DFT results

We ran r2SCAN on GaCo$_4$Mn$_2$Ge (R$\bar{3}$m) and found that its theoretical density is 8.85 g/cm^3, its E$_{compound}$ − E$_{competing}$ phases is -6 meV atom⁻¹, its cohesive energy is 4.27 eV/atom and its electronic density of states at the Fermi level N(E$_F$) is 0.44 per eV per atom.

When a (1 1 1) slab of Zr$_2$Ca$_3$O$_7$ (Cmcm) is calculated with r2SCAN (remark: perhaps lowered by a distortion), the surface formation energy is 1.15 J/m^2.

When In$_5$Lu$_6$BO$_{18}$ (Cm) is calculated with an optimally tuned hybrid (PBE-based, with a spin-orbit correction), the min. direct gap minus E$_g$ (optimally tuned hybrid DFT) is 0.36 eV.

We ran DD-RSH-CAM with spin-orbit coupling on Cs2SiP2 (Ibam) and found that its theoretical bandgap difference (lowest direct − fundamental, DD-RSH-CAM) is 0.37 eV.

When a (0 1 0) slab of AlZnAsSe (Pmn2$_1$) is calculated with r2SCAN, the ionization energy is 5.45 eV.

When AgGaSeS (Cc) is calculated with r2SCANh, the enthalpy of formation is -0.63 eV/atom.

We ran r2SCAN on Al$_5$CoFe$_4$ (P4/mmm) (no spin) and found that its atomic volume is 11.4 A^3/atom.

We ran r2SCAN on the (10-14) surface of Ni2O3 (R-3c) and found that its work function φ is 6.45 eV.

When a (11$\bar{2}$0) slab of ordered HgTe$_{0.5}$Se$_{0.5}$ (R3m) is calculated with r2SCAN+rVV10, the surface formation energy is 0.25 J/m^2.

We ran r2SCAN, against HSE06's band edges on a Mg$_\text{i}$ center in Sr$_2$GeO$_4$ (Pna2$_1$) and found that its deepest defect level measured from the nearest band edge is 1.49 eV.

We ran r2SCAN on Sr3MgTiO6 (R-3c) (no spin) and found that its enthalpy of formation is -3.16 eV/atom.

We ran r2SCAN on a Va$_\text{Ta}^{0}$ center in TaAg$_3$S$_4$ (P$\bar{4}$3m) and found that its change in net magnetic moment per vacancy is 1 μ_B.

When MgAg$_2$GeSe$_4$ (I$\bar{4}$) is calculated with HSE06 with spin-orbit coupling, the ΔE$_g$ (smallest vertical gap minus band gap, HSE06 with SOC) is 0.00 eV and the spin–orbit lowering of the HSE06 gap E$_g$ is 0.06 eV.

When a H$_\text{i}$ center in matlockite PbClF is calculated with the study of a defect (r2SCAN+rVV10, against HSE06's band edges), the mid-gap defect formation energy in the most favourable chemical-potential limit is 1.22 eV.

We ran r2SCAN+rVV10 on a (3 1 1) slab of double perovskite BiYBa$_2$O$_6$ (Fm$\bar{3}$m) and found that its surface formation energy is 1.33 J/m^2.

We ran HSE06 on zircon-type HfSiO$_4$ and found that its optical permittivity ε$_{opt}$ is 3.53, its wavenumber of the lowest optical phonon at the Γ point is 150 cm-1 and its highest phonon frequency at Γ with the non-analytical term correction is 1118 cm-1. Measurements on HfSiO4 (phase not stated) find an electronic permittivity of 3.8.

When the (0001) surface of PtTe (R-3m) is calculated with r2SCAN, the adsorption energy E$_{ads}$ of O at the r2SCAN level is 2.18 eV, the OH adsorption energy (r2SCAN) is 0.92 eV and the difference in adsorption energy (O minus OH) at the r2SCAN level is 1.27 eV.

When AgCdAlTe3 (Cc) is calculated with HSE06+D3, the theoretical smallest direct band-gap energy E$_g$,dir is 1.82 eV, the theoretical fundamental gap including spin–orbit effects is 1.65 eV, the theoretical density is 5.70 g/cm^3 and the E$_{compound}$ − E$_{competing}$ phases is 15 meV atom⁻¹.

We ran r2SCAN+rVV10 on a Va$_\text{Te}^{0}$ center in SnSbTe$_3$ (P2$_1$/m) (Te-rich) and found that its E$_f$ is 0.96 eV.

We ran r2SCAN on Bi$_2$NiZr$_6$ (P$\bar{6}$2m) and found that its bulk elastic modulus is 112 GPa.

We ran r2SCAN on Cu$_3$O$_5$B (P2$_1$/c) and found that its enthalpy of formation is -1.22 eV/atom.

When a (01$\bar{1}$5) slab of Zr$_8$C$_5$ (R$\bar{3}$m) is calculated with r2SCAN, the surface formation energy is 2.21 J/m^2.

We ran r2SCAN on U$_7$K$_2$O$_{22}$ (Pbam) and found that its atomic volume is 16.0 A^3/atom. In experiments on it, the volume is 15.79 Å³/atom (diffraction).

We ran HSE06 on YAP (AlYO$_3$) and found that its smallest HSE06 direct gap between the first and second conduction bands near the band edge (up to 5 eV) is 0.12 eV.

When ZrV5C6 (C2/m) is calculated with r2SCAN, the enthalpy of formation is -0.52 eV/atom.

We ran r2SCAN on VLuO$_3$ perovskite and found that its atomic volume is 10.9 A^3/atom.

When D019 MgCd3 (P63/mmc) is calculated with r2SCAN, the atomic volume is 21.0 A^3/atom. Experiment gives MgCd3 (P63/mmc) a volume of 21.22 Å³/atom (diffraction).

When the (021) surface of Rb2SrBr4 (Pbam) is calculated with r2SCAN+rVV10, the surface formation energy is 0.32 J/m^2.

When K2Ni3F8 (R-3m) is calculated with r2SCAN+U, the theoretical VBM–CBM gap is 4.79 eV.

We ran a hydrogen-like model (on r2SCAN's band mass) on Na on Zn's site in BeZnSi2As4 (I-4) (remark: a hydrogen-like estimate) and found that its acceptor level above the VBM is 0.05 eV and its deepest defect level measured from the nearest band edge is 0.05 eV.

We ran r2SCAN+rVV10 on HgLa$_2$Sb$_4$ (P$\bar{4}$m2) and found that its enthalpy of formation is -0.89 eV/atom.

We ran r2SCAN on SnY$_5$Te$_4$ (I4/m) and found that its enthalpy of formation is -1.46 eV/atom.